Computed values

With SevenNet-0 (machine-learned potential), we obtain for BiSc$_2$SbO$_6$ (R3, no. 146) a VRH shear modulus G of 33.15 GPa, a Hill-averaged Young's modulus of 81.36 GPa, an elastic stiffness coefficient c$_{11}$ of 137.5 GPa, an elastic stiffness coefficient c$_{12}$ of 58.38 GPa, an elastic stiffness coefficient c$_{13}$ of 8.14 GPa and an elastic stiffness coefficient c$_{33}$ of 69.34 GPa.
Calculations on Ni$_4$Pt (Immm, no. 71) with EAM (force field) yield a compression modulus of 194 GPa.
Calculations on Pd$_2$ZrO$_6$ (P$\bar{3}$1m, no. 162) with HSE06 yield a compression modulus of 227 GPa.
With r2SCAN, we obtain for Eu4Sb2O (I4/mmm) a net magnetic moment μ of 4.00 μ_B/atom.
Calculations on Zr$_4$ZnC$_2$Bi (P$\bar{6}$m2, no. 187) (-1% equibiaxial strain in (10$\bar{1}$0)) with PBEsol yield a density of states within about 0.2 eV of the Fermi energy of 0.578 states/eV per atom, an E(ε) − E(0) of 2.444 meV atom⁻¹ and an avg. in-plane stress (+ = tension) of -2.118 GPa.
With PBEsol, we obtain for VTiN$_2$ (R$\bar{3}$m, no. 166) (-2.4% uniaxial deformation along [11$\bar{2}$0]) a calculated E$_{gap}$ of 0.00 eV.
Calculations on SnAuSb (P2$_1$3, no. 198) (+3% (001) biaxial strain, out-of-plane dimension fixed) with HSE06 yield a density of states within about 0.4 eV of the Fermi energy of 0.343 states/eV per atom.
Calculations on Ta8Sb (I4/mmm) with HSE06 yield a calculated E$_{gap}$ of 0.00 eV.
Calculations on Cu$_5$Ag$_2$ (I4/mmm, no. 139) (relaxed from Immm) with HSE06 yield a formation energy of 0.04 eV per atom.
Calculations on Bi$_2$AgS$_3$Cl (P2$_1$/m, no. 11) (+2% equibiaxial strain in (001)) with PBEsol (remark: doubtful) yield a directionally averaged hole effective mass (harmonic mean) of 0.416 m₀.
With HSE06@PBE, we obtain for rutile MgF2 (P42/mnm) (-1% biaxial strain in the (001) plane) a calculated E$_{gap}$ of 9.52 eV. In experiments on unstrained MgF2 (P42/mnm), the band gap is 12.4 eV (reflectance).
Calculations on PtSrO$_3$ (Cmcm, no. 63) with MACE-MPA-0+D3(BJ) (machine-learned potential) yield a lowest optical phonon frequency at Γ (imaginary shown as negative) of 86.41 cm-1.
Calculations on HfRh (Pm$\bar{3}$m, no. 221) with WC yield a density of states within about 0.2 eV of the Fermi energy of 0.903 states/eV per atom and a mean Fermi speed of 5.598 10⁵ m/s.
Calculations on Y4Ta3NbO16 (C2) with HSE06 yield a calculated smallest valence-to-conduction band gap at the same k-point of 5.288 eV.
With SevenNet-0 (machine-learned potential), we obtain for Ti$_3$Cu$_8$ (C2/m, no. 12) a compression modulus of 88 GPa.
With r2SCAN, we obtain for Hg$_2$Cd$_2$STe$_3$ (P3m1, no. 156) (+1% equibiaxial strain in (0001)) a strain perpendicular to the (0001) plane of -0.771 %.
Calculations on C6H9N3S2 (P21) (+3% biaxial strain in the (001) plane, other dimensions held) with rVV10 yield an avg. NN distance r$_{NN}$ of 1.186 angstrom, a d$_{min}$(C–first shell) of 1.084 angstrom and a largest C–ligand distance in the first coordination shell of 1.696 angstrom.
With r2SCAN, we obtain for Re$_4$Ta$_3$Si (Pmmm, no. 47) an average volume per atom of 15.5 Å^3/atom.
Calculations on TaK$_2$Br$_6$ (Fm$\bar{3}$m, no. 225) with PET-MAD-S 1.6 (machine-learned potential) yield an average volume per atom of 31.7 Å^3/atom.
With PBEsol, we obtain for CuGePS (R3m, no. 160) (applied [0001]–[1$\bar{1}$00] shear of +3%) a calculated E$_{gap}$ of 0.00 eV.
Calculations on Cd$_6$S$_2$Se$_3$Te (Cm, no. 8) (-0.8% equibiaxial strain in (001)) with LDA yield an E(ε) − E(0) of 0.713 meV atom⁻¹ and an avg. in-plane stress (+ = tension) of -0.519 GPa.
With AM05, we obtain for AlMg$_3$Ba$_4$ (P4/mmm, no. 123) a formation energy of -0.03 eV per atom.
Calculations on Co$_3$PdPt$_2$ (P3m1, no. 156) with r2SCAN yield a polycrystalline shear wave velocity of 2.446 km s⁻¹ and a Debye temperature from elastic wave velocities of 344.4 K.
Calculations on Co$_3$Ag$_2$ (I4/mmm, no. 139) with PBEsol yield a density of states within about 0.2 eV of the Fermi energy of 1.178 states/eV per atom, a degree of spin polarisation around E$_F$ of -74.64 % and a highest spin magnetic moment among all atomic sites of 1.696 Bohr magnetons.